At the SevenNet-l3i5 (machine-learned potential) level, Ba$_2$RuNbO$_6$ (space group P4/mmm) (biaxial ε$_∥$ = -1.5%, (110) plane) shows an energy relative to the unstrained structure of 5.237 meV/atom and an avg. in-plane stress (+ = tension) of -4.097 GPa. At the LAK level, ZnSnO$_2$ (space group P4mm) shows a directional harmonic mean hole mass ⟨1/m$_h$*⟩⁻¹ of 0.869 m_0. At the BLYP level, Au$_2$AgSn (space group P-6m2) ((0001)-plane biaxial strain: +1.6%, cell clamped out of plane) shows a density of states N(E) averaged over approximately E$_F$ ± 0.2 eV of 0.477 states/eV per atom, an average v$_F$ of 7.574 10⁵ m/s, an energy relative to the unstrained structure of 3.405 meV/atom and an avg. in-plane stress (+ = tension) of 1.512 GPa. At the DFT-PBE level, FeSbAsS (space group P4/nmm) shows a volume of 20.2 Å^3/atom. At the DFT-r2SCAN level, Na$_6$SbBi (space group P-6m2) (uniaxial strain ∥ [1-100]: -0.5%) shows an energy relative to the unstrained structure of 0.095 meV/atom and a uniaxial stress σ (positive in tension) of -0.202 GPa. At the DFT-HSE06 level, a freestanding sheet of InSbSe$_3$ (using the BiSbSe$_3$ cell parameters) shows a calculated direct band gap of 1.638 eV. At the MACE-MPA-0 (machine-learned potential) level, V2CO (space group R-3m) (-1% biaxial strain in the (0001) plane) shows a volume of 10.6 Å^3/atom. At the DFT-PBE level, LuFeCrO$_4$ (space group R3m) (uniaxial strain ∥ [0001]: +3.6%) (remark: doubtful) shows an energy relative to the unstrained structure of 8.095 meV/atom. According to MEAM (force field), fcc Ni (biaxial ε$_∥$ = +1.5%, (001) plane) has a volume of 11.1 Å^3/atom. In the lab, unstrained Ni (Fm-3m) shows a volume of 10.94 Å³/atom (diffraction). At the SCAN level, CoGe$_2$ (space group P-3m1) shows a calculated band gap E$_g$ of 0.00 eV. Experiment gives CoGe2 (phase not stated) a band gap of 0 eV (metallic, no gap). At the DFT-PBE level, InAl2N3 (space group I-4m2) shows a calculated direct band gap of 1.777 eV. According to PBE+U, Na$_2$TiMn$_3$O$_8$ (space group Cc) has a volume of 11.6 Å^3/atom. At the DFT-r2SCAN level, the manganese tungsten oxide MnWO4 (space group Cmmm, no. 65) (magnetic ordering: ferromagnetic) shows a net spin moment of 0.73 μB/atom. At the DFT-PBEsol level, NbMo$_3$C$_2$N$_2$ (space group P3m1) (uniaxial strain ∥ [11-20]: -1.6%) shows a density of states N(E) averaged over approximately E$_F$ ± 0.2 eV of 0.330 states/eV per atom, an energy relative to the unstrained structure of 4.533 meV/atom and a uniaxial stress σ (positive in tension) of -8.712 GPa. At the DFT-PBEsol level, Li7SbO6 (space group R3) shows a calculated band gap E$_g$ of 3.75 eV. At the DFT-r2SCAN level, KCu2NbSe4 (space group Ama2) (-2.4% biaxial strain in the (001) plane, other dimensions held) (remark: doubtful) shows a directional harmonic mean hole mass ⟨1/m$_h$*⟩⁻¹ of 1.016 m_0. According to vdW-DF, La2CoTiO6 (space group P4/mmm) has a density of states N(E) averaged over approximately E$_F$ ± 0.2 eV of 0.144 states/eV per atom and a spin polarization near E$_F$ of 18.08 %. According to DFT-PBE, TiAlO3 (space group R3c, rhombohedral) (remark: doubtful: it includes the strain energy of another functional's geometry) has a ΔE$_f$ of -2.97 eV/atom. At the DFT-PBE level, the strontium barium hafnium oxide SrBaHf2O6 (space group P4/mmm, no. 123) (+0.8% equibiaxial strain in (110)) shows a lattice constant a of 4.176 Å, a lattice parameter c of 8.406 Å, a density ρ of 7.682 g/cc, a mean nearest-neighbour (NN) spacing of 2.255 Å, a smallest first-neighbour distance of barium of 2.933 Å and a maximum first-shell Ba–neighbour separation r$_{max}$ of 3.003 Å. According to DFT-PBEsol, ordered CdSe$_{0.5}$Te$_{0.5}$ (space group P3m1) has an incompressibility of 46 GPa. According to DFT-PBEsol, Mo4S3Se3Te2 (space group P3m1) (+1.6% biaxial strain in the (0001) plane) has a calculated band gap E$_g$ of 0.00 eV. According to DFT-PBEsol, TiZrCN (space group P4/mmm) has a lowest optical phonon frequency at Γ (imaginary shown as negative) of 237.6 cm^-1. According to rev-vdW-DF2, TeMo$_3$O$_{12}$ (space group Pm) has a ΔE$_f$ of -1.71 eV/atom. At the TPSS level, Sr2ZrSnO6 (space group P4/mmm) (remark: doubtful: it includes the strain energy of another functional's geometry) shows a ΔE$_f$ of -2.84 eV/atom.